According to MACE-MPA-0 (machine-learned potential), SnBaSb2O8 [C2/m] has a formation enthalpy of -1.77 eV per atom.
At the vdW-DF-C09 level, C4H12CuN2O6 [C2/c] shows a computed energy band gap of 0.62 eV.
At the HSE12s level, a 2D form of Sn2SeTe (in-plane strain: -1%, biaxial) shows a computed energy band gap of 1.01 eV.
According to DFT-r2SCAN, CsO2Cl [Cmcm] has an average volume per atom of 23.0 Å^3/atom.
At the vdW-DF-cx level, nickel carbide [R-3c] (remark: doubtful: it includes the strain energy of another functional's geometry) shows a formation enthalpy of 0.02 eV per atom. As measured, Ni3C (hexagonal, R-3c) has a formation enthalpy of 36 kJ/mol (298 K).
According to HSE06+D3, antimony oxychloride [P4/nmm] has an average volume per atom of 18.0 Å^3/atom. When SbOCl (P21/c) is measured, the volume is 22.66 Å³/atom (diffraction).
At the DFT-HSE06 level, CaSnO3 [R-3] (-1.5% biaxial strain in the (0001) plane) shows an average volume per atom of 13.2 Å^3/atom. Measurements on unstrained CaSnO3 (R-3) find a volume of 13.29 Å³/atom (diffraction).
At the SevenNet-l3i5 (machine-learned potential) level, Fe2TiLaGe2 [P-3m1] (remark: without LO-TO splitting) shows a top zone-centre optical mode of 256 1/cm.
According to MACE-MPA-0 (machine-learned potential), VSrSb2 [R-3m] (remark: doubtful: it relaxed to a cell whose proportions differ from the given one's by over 8%) has a bulk elastic modulus of 51 GPa.
At the DFT-r2SCAN level, VNbSe4 [Pm] (remark: doubtful: the gap is so narrow that the bands may be crossed or inverted) shows a computed energy band gap of 0.04 eV.
According to DFT-HSE06, In2PSb [P-4m2] (P = 1.5 GPa) (remark: doubtful) has a density of states within about 0.2 eV of the Fermi energy of 0.337 states/eV per atom.
According to OFR2, CoIr3 [I4/mmm] (-2% [001] uniaxial strain) has a density of states within about 0.2 eV of the Fermi energy of 1.106 states/eV per atom, a mean Fermi velocity ⟨v_F⟩ of 4.303 10⁵ m/s, an electron spin polarization in an energy window around E_F of 1.05 % and a largest local spin magnetic moment μ_spin of 1.412 μB.